First-principles data

* NiAs-type NiS: DFT (PBE) density of states within about 0.2 eV of the Fermi energy 0.625 states/eV per atom
* Pt3IrGeSi3 [Pm], at 16 GPa: TPSS density of states within about 0.2 eV of the Fermi energy 0.210 states/eV per atom
* Nb₃VN₄ [P6̄m2]: DFT (PBE) density of states within about 0.2 eV of the Fermi energy 0.147 states/eV per atom
* CoAg₃ [Pmm2], +1.5% uniaxial strain along [100]: DFT (PBEsol) density of states within about 0.2 eV of the Fermi energy 1.016 states/eV per atom, spin polarization near the Fermi level -73.75 %, maximum site-projected spin moment 1.724 Bohr magnetons, ΔE vs. the undeformed cell 1.586 meV atom⁻¹, tension-positive uniaxial stress 2.140 GPa
* CaYAl₈ [Cmmm]: PBE+U density of states within about 0.2 eV of the Fermi energy 0.540 states/eV per atom
* antiperovskite Co₃GaN: DFT (r2SCAN) density of states within about 0.2 eV of the Fermi energy 0.345 states/eV per atom, spin polarization near the Fermi level -47.53 %, maximum site-projected spin moment 1.076 Bohr magnetons
* FeO [Fm3̄m], started as R-3m: DFT (PBE) density of states within about 0.2 eV of the Fermi energy 0.680 states/eV per atom, spin polarization near the Fermi level -99.42 %, maximum site-projected spin moment 3.618 Bohr magnetons, ΔE relative to the B1 phase 0.03 meV atom⁻¹ [expt.: ordered moment = 4.03 μB (for Fe, for the composition Fe₀.₉₉O, at 8 K, by neutron diffraction, on a powder)]
* TbYAl4 [P6/mmm], -1.2% biaxial strain in the (11-20) plane: DFT (PBEsol) density of states within about 0.2 eV of the Fermi energy 1.542 states/eV per atom, spin polarization near the Fermi level -73.21 %, maximum site-projected spin moment 5.968 Bohr magnetons, ΔE vs. the undeformed cell 2.275 meV atom⁻¹, average in-plane stress (σxx + σyy)/2 (tensile > 0) -2.033 GPa
* ordered Zr₀.₅Ti₀.₅Si [P2₁/m], +1.6% biaxial strain in the (001) plane: DFT (PBE) density of states within about 0.2 eV of the Fermi energy 0.307 states/eV per atom, ΔE vs. the undeformed cell 6.581 meV atom⁻¹, average in-plane stress (σxx + σyy)/2 (tensile > 0) 4.064 GPa
* LaNi2Si2 [I4/mmm]: DFT (r2SCAN) density of states within about 0.2 eV of the Fermi energy 0.699 states/eV per atom
* Sn₃Bi₂ [Pn3̄m]: DFT (r2SCAN) (remark: doubtful) density of states within about 0.2 eV of the Fermi energy 0.291 states/eV per atom
* MnFe₇ [Cmmm]: LDA (VWN) density of states within about 0.2 eV of the Fermi energy 1.088 states/eV per atom, spin polarization near the Fermi level 42.05 %, maximum site-projected spin moment 2.130 Bohr magnetons
* Cs₄Si₃S₃ [Fmm2]: DFT (PBEsol) density of states within about 0.2 eV of the Fermi energy 0.261 states/eV per atom
* NbVCSi [P4/mmm]: DFT (PBEsol) density of states within about 0.2 eV of the Fermi energy 0.664 states/eV per atom, Fermi velocity averaged over the Fermi surface 4.327 10⁵ m/s
* Ni₄PdCuSn₂ [R3̄m]: LDA (VWN) density of states within about 0.2 eV of the Fermi energy 0.549 states/eV per atom
* W3Ge2Si4 [Fmm2]: DFT-LDA density of states within about 0.2 eV of the Fermi energy 0.132 states/eV per atom
* Ni₃Sn₂Bi₂ [C2/m]: DFT-LDA density of states within about 0.2 eV of the Fermi energy 0.466 states/eV per atom
* LiYAgP₂ [Pmmm], +2% uniaxial strain along [010]: DFT (r2SCAN) density of states within about 0.2 eV of the Fermi energy 0.311 states/eV per atom
* Nb₄Zr₂C₃ [C2/m]: DFT (PBE) density of states within about 0.2 eV of the Fermi energy 0.670 states/eV per atom
* Sr₃Hg [Fm3̄m]: PW91 density of states within about 0.2 eV of the Fermi energy 0.804 states/eV per atom, Fermi velocity averaged over the Fermi surface 3.356 10⁵ m/s
* Ti2NbVN4 [Pmmm], -3% biaxial strain in the (001) plane: MS2 density of states within about 0.2 eV of the Fermi energy 0.539 states/eV per atom
* Ti₂PN [P4/mmm]: DFT-LDA density of states within about 0.2 eV of the Fermi energy 0.576 states/eV per atom, Fermi velocity averaged over the Fermi surface 5.167 10⁵ m/s
* ordered Ta₀.₅Nb₀.₅As₀.₅P₀.₅ [Imm2]: DFT-LDA density of states within about 0.2 eV of the Fermi energy 0.162 states/eV per atom
* Co5Pd2 [C2/m], +3% biaxial strain in the (100) plane, other dimensions held: DFT (PBEsol) density of states within about 0.2 eV of the Fermi energy 1.124 states/eV per atom, spin polarization near the Fermi level -73.40 %, maximum site-projected spin moment 1.843 Bohr magnetons, average in-plane stress (σxx + σyy)/2 (tensile > 0) 12.53 GPa